First-principles data

1. Fe2AlB2 in Cmmm: HSE average DOS within approximately ±0.2 eV of the Fermi level 0.141 states/eV per atom, spin polarization ratio near the Fermi energy 5.47 %, largest single-site spin moment (m_max) 1.754 μ_B; vs measured: ordered moment = 1.4 μB (orthorhombic AlFe2B2 type, for Fe, neutron powder diffraction)
2. TiMoTaC3 in P3m1, at 12 GPa: DFT-LDA average DOS within approximately ±0.2 eV of the Fermi level 0.385 states/eV per atom
3. SrNiSn3 in I4mm: GGA-PBEsol average DOS within approximately ±0.2 eV of the Fermi level 0.346 states/eV per atom
4. La4MnPdN4 in Cmmm: DFT-LDA average DOS within approximately ±0.2 eV of the Fermi level 0.399 states/eV per atom, spin polarization ratio near the Fermi energy -56.07 %, largest single-site spin moment (m_max) 3.143 μ_B
5. CrO (chromium(II) oxide) in P-62m: GGA-PBEsol (remark: not the ground state) average DOS within approximately ±0.2 eV of the Fermi level 1.033 states/eV per atom, spin polarization ratio near the Fermi energy 82.39 %, largest single-site spin moment (m_max) 2.199 μ_B
6. ZrPtSe3Te in Cm, at 0.5 GPa: DFT-LDA average DOS within approximately ±0.2 eV of the Fermi level 0.253 states/eV per atom
7. Pd3Cu3Sn2 in Pmmm, on the lattice of Ni3Cu3Sn2: HSE average DOS within approximately ±0.2 eV of the Fermi level 0.305 states/eV per atom
8. TiSe2 (titanium diselenide) in P63mc: TM average DOS within approximately ±0.2 eV of the Fermi level 0.302 states/eV per atom
9. ZrCoGe2 in P4/nmm: HSEsol average DOS within approximately ±0.2 eV of the Fermi level 0.308 states/eV per atom
10. TiNi2Si6 in P-3m1, -3% biaxial strain in the (0001) plane: r²SCAN average DOS within approximately ±0.2 eV of the Fermi level 0.338 states/eV per atom, average of the two in-plane principal stresses (tension taken as positive) -11.08 GPa
11. Ti2IrRh5 in I4/mmm: HSE average DOS within approximately ±0.2 eV of the Fermi level 0.561 states/eV per atom
12. Nb6C in P-31m, on the lattice of Zr6C: DFT-LDA average DOS within approximately ±0.2 eV of the Fermi level 1.193 states/eV per atom
13. Nb3Mn in P4/nmm: r²SCAN (remark: not the ground state) average DOS within approximately ±0.2 eV of the Fermi level 1.193 states/eV per atom, spin polarization ratio near the Fermi energy -9.40 %, largest single-site spin moment (m_max) 3.609 μ_B
14. PtCoAl in C2/m: TM average DOS within approximately ±0.2 eV of the Fermi level 0.535 states/eV per atom, spin polarization ratio near the Fermi energy -42.31 %, largest single-site spin moment (m_max) 1.528 μ_B
15. Ta5Rh4Co in P4/mmm: HSE average DOS within approximately ±0.2 eV of the Fermi level 0.542 states/eV per atom
16. Ca2MgAg4Zn3 in P-4m2: HSE average DOS within approximately ±0.2 eV of the Fermi level 0.348 states/eV per atom